Calculated properties

Formula & Space group & System & measured & Functional & Remark & Result \\
\hline
HfSnSi₂O₈ & I-4m2 & - & - & RPBE & - & theoretical widest gap near the Fermi level 2.497 eV; theoretical gap between filled and empty levels 2.497 eV \\
K₃Ta₂NbO₉ & P4/mmm & neutral Va_K (site 2 of 2), supercell size: 30 atoms, reference: pure elements & - & DFT (r2SCAN) & doubtful: it includes the strain energy of another functional's geometry & formation energy 4.91 eV \\
C11b WSi₂ & - & (001) surface plane, 3.9 Å thick film & WSi2 (I4/mmm): work function 4.7 eV (300 K) & r²SCAN+SOC & - & work function 4.56 eV \\
MgGeN2 & P3m1 & In substituting for Ge, under +2% of biaxial strain in the (0001) plane (on the ordered crystal's own axes), 1 in 9 & - & DFT-PBEsol & - & theoretical gap between filled and empty levels 0.000 eV \\
Sn₂Pt₂S₇Se & P3m1 & neutral Va_Sn (next to 6 S), 36-atom host supercell & - & PBE+D3(BJ) & - & mean outward shift of the defect site's first shell of neighbours -0.057 Å; largest shift of a host atom 0.573 Å \\
HfCoNiSi2 & I-4m2 & (100) surface, 7.5 Å film & - & DFT-PBE & - & density of states within about 0.2 eV of the Fermi level 0.785 states/eV per atom \\
Na2MgCl4 & Pbam & (100) surface, 13.7 Å film & - & HSE06@PBE & - & theoretical smallest direct gap 5.252 eV \\
InAlSb2 & R3m & neutral Sb vacancy (next to 3 Al and 1 In), 28-atom cell & - & hybrid DFT (HSE06) & doubtful & net spin moment of the cell 1 μB \\
m-HfO₂ & - & neutral Va_O (3-fold site), 24-site supercell, μ_Hf at the Hf-rich limit & - & DFT (LDA) & - & formation energy 1.22 eV \\
Ga₂Te₅ & I4/m & (100) surface plane, 7.9 Å thick film & - & DFT (LDA) & - & ionization energy 5.57 eV \\
Ru₃Ga & P6₃/mmc & - & - & SevenNet-l3i5 (machine-learned potential) & - & formation energy 0.02 eV/atom \\
CsI₃ & Pnma & Te_I (4-fold site), 8.33% Te-doped & undoped CsI3 (Pnma): band gap 1.79 eV (single crystal) & HSEsol & - & theoretical widest gap near the Fermi level 1.091 eV; theoretical gap between filled and empty levels 0.991 eV; net spin moment of the cell 1 μB; largest spin moment on one atom 0.250 μB \\
ZrTiNbN₃ & Imm2 & (010) surface plane, 6.6 Å thick film & - & DFT-PBE & - & work function 2.68 eV \\
Ge₃N₂O₃ & Cmcm & - & - & r²SCAN+rVV10 & - & formation energy -0.97 eV/atom \\
iridarsenite (IrAs2) & P21/c & (010) surface, 9.1 Å film & bulk IrAs2 (P21/c): optical gap 1.0 eV (300 K, direct, approximate) & DFT-PBE & - & theoretical band gap 0.00 eV \\
TaWSSe₃ & P3m1 & P_S, substituted fraction x = 1/4 & - & PBE+D3(BJ) & - & lattice constant a 3.326 Å; lattice constant c 12.49 Å; mean distance from the doped site to its 3 nearest neighbours 2.442 Å; change in volume per atom -0.012 % \\
RhCo & P-6m2 & (11-20) surface plane, 6.5 Å thick film & - & DFT-PBE & - & density of states within about 0.2 eV of the Fermi level 1.332 states/eV per atom; spin polarisation near the Fermi level -38.34 %; largest spin moment on one atom 2.071 μB \\
Fe₄Ni & I4/m & - & - & DFT-PBEsol & - & volume 11.1 Å³/atom \\
ordered WGe₀.₅Si₁.₅ & Amm2 & (010) surface plane, 9.1 Å thick film & - & DFT-PBEsol & - & mean distance to the nearest neighbour 2.531 Å; distance between the film's outermost nuclei 7.348 Å; shortest distance between two atoms 2.492 Å \\
PtCuAl₄ & I422 & - & - & DFT-PBEsol & - & density of states within about 0.4 eV of the Fermi level 0.365 states/eV per atom \\
ordered Ge₀.₅Si₂.₅N₄ & Pm & neutral Va_N (site 8 of 8), 28-atom host supercell & - & mBJ & doubtful: the moment doesn't fit the electron count, so bands are partly filled on this k-mesh & net spin moment of the cell 0.504 μB; largest spin moment on one atom 0.100 μB \\
RhPb2 & I4/mcm & (101) surface, 11.2 Å film & - & DFT-PBEsol & - & density of states within about 0.2 eV of the Fermi level 0.671 states/eV per atom \\
Ti4C3 & C2/m & neutral C interstitial, under +3% of biaxial strain in the (10-10) plane, 28-atom cell, Ti-rich & - & PET-OMat-S (machine-learned potential) & - & formation energy 0.76 eV \\
ordered Ge₀.₂₅Si₀.₇₅ & P2/m & - & - & PBE0 & - & theoretical widest gap near the Fermi level 1.748 eV; theoretical gap between filled and empty levels 1.748 eV \\
WTi₃C₄ & R-3m & - & - & DFT (r2SCAN) & - & lattice constant a 3.060 Å; lattice constant c 30.09 Å \\
Cs₂O & R-3m & - & a = 4.256, c = 18.99 Å (X-ray powder diffraction), density 4.65 g/cm³ (hexagonal, 298 K) & DFT-PBE & - & lattice constant a 4.249 Å; density 3.944 g/cm³; mean distance to the nearest neighbour 2.884 Å; shortest distance between two atoms 2.884 Å \\
AgCuAs₂S₂ & Pmn2₁ & (100) surface plane, 5.8 Å thick film & - & PET-OMAD-S (machine-learned potential) & - & surface energy 0.32 J/m2 \\
CsTlP2S6 & Imm2 & (100) surface, 14.2 Å film & - & DFT-PBE & - & ionization energy 5.48 eV \\
InGaS₃ & R32 & - & - & PET-OMAD-S (machine-learned potential) & - & elastic constant C44 20.43 GPa; Poisson's ratio (Hill average) 0.351; longitudinal speed of sound in a polycrystal 5.083 km/s; transverse speed of sound in a polycrystal 2.438 km/s; elastic Debye temperature 300.9 K \\
β-tin Si & - & (001) surface plane, 6.6 Å thick film & - & DFT-PBEsol & doubtful & density of states within about 0.2 eV of the Fermi level 0.404 states/eV per atom \\
CuFe & R-3m & (11-20) surface plane, 4.9 Å thick film & - & DFT-PBEsol & - & surface energy 2.27 J/m2 \\
ordered In₀.₅Ga₀.₅N & P3m1 & neutral In_Ga (site 1 of 4), supercell size: 48 atoms, reference: pure elements & - & DFT-PBEsol & doubtful: it includes the strain energy of another functional's geometry & formation energy 1.14 eV \\